DFT-LDA predicts that orthorhombic hafnium tantalum carbide (HfTa2C3) (Immm) ((001) in-plane biaxial strain of -0.5%) has a D(E) averaged from about 0.2 eV below to about 0.2 eV above EF of 0.273 states/eV per atom, an energy relative to the unstrained structure of 1.438 meV atom⁻¹ and a mean in-plane normal stress in the tension-positive convention of -3.611 GPa.
DFT-LDA predicts that rhombohedral cadmium titanium oxide (R3c) (remark: doubtful: it includes the strain energy of another functional's geometry) has a structural energy difference relative to the Imma form of -6.50 meV atom⁻¹.
PBE+U gives monoclinic cesium silver iron fluoride (Cs2AgFe3F12) (C2/m) a maximum site-projected spin moment of 4.420 μB.
Measurements on HfO2 (P21/c) find a volume of 11.53 Å³/atom (diffraction). vdW-DF-cx predicts that rutile HfO2 (P42/mnm) has a volume of 12.5 Å^3/atom.
DFT (PBEsol) predicts that HfV2N3 (P-3m1) has a heat of formation of -1.40 eV atom⁻¹.
DFT (PBE) gives cubic molybdenum gallium telluride (Mo4GaTe8) (F-43m) ((001) in-plane biaxial strain of -1%) a maximum site-projected spin moment of 0.186 μB, an energy relative to the unstrained structure of 2.192 meV atom⁻¹ and a mean in-plane normal stress in the tension-positive convention of -1.319 GPa.
GW (G₀W₀@PBE) gives cubic CsO4Cl a calculated bandgap energy of 8.53 eV.
DFT (r2SCAN) gives Nb2CPb (P63/mmc) a calculated density of 10.16 g/cm3, a mean distance to the closest neighbouring atom of 2.419 Å, a lattice parameter a of 3.307 Å, a unit-cell parameter c of 13.98 Å and a ⟨dNN⟩ (Pb site, 12-fold coordination) of 3.183 Å.
DFT (r2SCAN) predicts that cubic sodium hexafluoroantimonate(V) (Fm-3m) has a calculated bandgap energy of 5.83 eV.
As measured, ZrMo2 (Fd-3m) has a volume of 17.92 Å³/atom (diffraction). DFT (PBEsol) predicts that C15 ZrMo2 (Fd-3m) has a volume of 17.9 Å^3/atom.
Experimentally, Mg (P63/mmc) has a bulk modulus of 35 GPa (hcp, 298 K). DFT (PBE) gives hcp magnesium metal (P6_3/mmc) a bulk modulus B of 37 GPa.
DFT (r2SCAN) predicts that CoZn (P-6m2) (+1.5% biaxial strain in the (0001) plane) has a D(E) averaged from about 0.2 eV below to about 0.2 eV above EF of 0.684 states/eV per atom, a Fermi-surface average of vF of 4.083 10⁵ m/s, a spin polarization P close to the Fermi level of -63.38 % and a maximum site-projected spin moment of 1.821 μB.
HSE06@PBE gives monoclinic InGa3P3As (Cm) ((001) in-plane biaxial strain of -2%) a calculated minimum direct band gap of 1.758 eV.
DFT (PBE) gives cubic Mo2Co intermetallic (Fm-3m) (remark: not the ground state; doubtful) a maximum site-projected spin moment of 0.314 μB.
DFT (PBEsol) gives trigonal Ge3Si5C4 (P3m1) a calculated density of 3.965 g/cm3, a mean distance to the closest neighbouring atom of 1.989 Å, a lattice parameter a of 3.154 Å, a unit-cell parameter c of 19.76 Å and an average distance from the Ge site to its first coordination shell of 2.714 Å.
PET-MAD-S 1.6 (machine-learned potential) gives cubic YSn3 intermetallic (Pm-3m) a bulk modulus B of 56 GPa.
GFN1-xTB (tight binding) gives zinc blende SiGe (at 1 GPa) a calculated minimum direct band gap of 1.852 eV.
PBE+D3(BJ) gives In2CS (P3m1) (remark: doubtful) a C44 of 17.06 GPa, a Poisson's ratio (Voigt–Reuss–Hill average) of 0.319, a polycrystalline longitudinal sound velocity of 4.512 km/s, a polycrystalline shear wave velocity of 2.327 km/s and an elastic Debye temperature θD of 280.8 K.
DFT-LDA predicts that cubic Pd2AuLi intermetallic (Fm-3m) has a calculated density of 12.00 g/cm3, a mean distance to the closest neighbouring atom of 2.656 Å, a lattice parameter a of 6.133 Å and a ⟨dNN⟩ (Li site, 8-fold coordination) of 2.656 Å.
DFT (PBEsol) gives monoclinic cerium hafnium oxide (Ce3HfO8) (C2/m) a lattice parameter a of 12.41 Å, a unit-cell edge length b of 3.769 Å, a unit-cell parameter c of 6.507 Å, a calculated density of 8.053 g/cm3, a mean distance to the closest neighbouring atom of 2.246 Å and a β (conventional cell) of 99.90 °.
PET-OMat-S (machine-learned potential) predicts that rhombohedral PdFe intermetallic (R-3m) has a heat of formation of 0.00 eV atom⁻¹.
revPBE gives HgMnF4 (P-43m) (on the lattice of InMnF4) a maximum site-projected spin moment of 4.454 μB.
HSE06@PBE gives trigonal Ga2SeS (P-3m1) a calculated minimum direct band gap of 2.012 eV.
Experimentally, GaP (zincblende, F-43m) has a formation enthalpy of -100.4 kJ/mol (298.15 K). DFT (r2SCAN) gives wurtzite gallium(III) phosphide (P6_3mc) a heat of formation of -0.51 eV atom⁻¹.